Calculated properties

## GaAl4Sb5 (I-4m2)
PBEsol results
volume: 29.1 Å³/atom

## Hf3N4 (C2/m)
SevenNet-l3i5 (machine-learned potential) results
volume: 13.3 Å³/atom
observed: Hf3N4 (I-43d): volume 10.75 Å³/atom (diffraction)

## Cd2Si2P3As (C2)
PBEsol results
volume: 21.6 Å³/atom

## Nb2IrPt5 (I4/mmm), -3% uniaxial strain along [100]
r2SCAN results
volume: 15.3 Å³/atom

## Lu$_2$InSn$_3$O$_6$ (C2/m), under biaxial strain of -3% in the (010) plane
PBEsol results
volume: 15.7 Å³/atom

## Th$_4$N$_4$Cl$_3$F (Cm)
r2SCAN results
volume: 22.3 Å³/atom

## PdNiGe (P4/nmm), under biaxial strain of +1.5% in the (110) plane
r2SCAN results
volume: 13.7 Å³/atom

## BaAg$_2$Pb$_2$ (I4/mmm)
rev-vdW-DF2 results
volume: 30.4 Å³/atom

## HfNb$_2$AlC$_4$ (Pmmm)
PBEsol results
volume: 11.0 Å³/atom

## Sc$_2$PdAg (Fm-3m)
r2SCAN results
volume: 18.8 Å³/atom

## AgSn$_4$ (I4/mmm)
PBEsol results
volume: 24.3 Å³/atom

## Ti2CuB2 (P4/mbm, No. 127)
SevenNet-0 (machine-learned potential) results
volume: 10.9 Å³/atom

## NaAlTe$_2$ (P-3m1)
BEEF-vdW results
volume: 27.8 Å³/atom

## Sc$_5$Co$_4$Pt (P4/mmm)
PBEsol results
volume: 15.1 Å³/atom

## MgAgAsO4 (Cmcm)
r2SCAN+D3(BJ)-ATM results
volume: 11.9 Å³/atom

## CuBO$_2$ (I-42d)
LDA results
volume: 7.7 Å³/atom

## bromellite (beryllium oxide)
PET-OMAD-S (machine-learned potential) results
volume: 6.9 Å³/atom
observed: volume 6.90 Å³/atom (diffraction)

## CaInBr3 (Cmcm)
r2SCAN results
volume: 32.8 Å³/atom

## ordered CaS$_{0.5}$Se$_{0.5}$ (R-3m), uniaxial strain ε = -0.75% along [0001]
MS-PBEl results
volume: 25.4 Å³/atom

## beta-cristobalite silica (I-42d)
Tersoff (force field) results
volume: 15.9 Å³/atom
observed: SiO2 (P3221): volume 12.56 Å³/atom (diffraction)

## TiCr$_2$SiC$_4$ (P3m1)
HSE06 results
volume: 10.7 Å³/atom

## PNbO$_4$ (Cmcm)
HSE06 results
volume: 16.5 Å³/atom

## Sc2InN3 (Immm), at 10 GPa
BEEF-vdW results
volume: 11.5 Å³/atom

## ZnHgIn$_2$F$_{10}$ (P-1)
r2SCAN results
volume: 14.5 Å³/atom